We ran LAK on Ru₃Ir₅ in Amm2 ((001) plane strained biaxially by +2.4%) (remark: doubtful: the k-mesh, or the interpolation on it, may be too coarse) and found that its density of states within about 0.2 eV of the Fermi level is 1.005 states/eV per atom. We ran r2SCAN+rVV10 on GeSn₂SSe₂ in P3m1 and found that its volume is 25 Å³/atom. When Ba₂PbZrO₆ in P4/mmm is calculated with DFT (PBEsol) (remark: doubtful: the gap is so narrow that the bands may be crossed or inverted), the theoretical smallest direct gap is 0.477 eV. We ran MACE-MPA-0 (machine-learned potential) on InGaN₂ in R-3m (pressurized to 8 GPa) and found that its volume is 11 Å³/atom. We ran DFT (PBEsol) on NbMoCN in Pmn2₁ (remark: doubtful: it includes the strain energy of another functional's geometry) and found that its energy relative to the P3m1 order with 25% unlike pairs is 16.55 meV/atom. We ran DFT (PBEsol) on Cd₃MgZn₂O₆ in P31m and found that its formation energy is -1.4 eV/atom. We ran DFT (PBEsol) on InScGaAlO₆ in R3 (uniaxial [0001] strain of +1.5%) and found that its electron effective mass is 0.34 m_e. When B-Ta₂O₅ ((010) plane strained biaxially by +2.25%) is calculated with HSE06@PBE, the theoretical smallest direct gap is 5.003 eV. When unstrained Ta2O5 (Amm2) is measured, the band gap is 4.0 eV (powder, diffuse reflectance).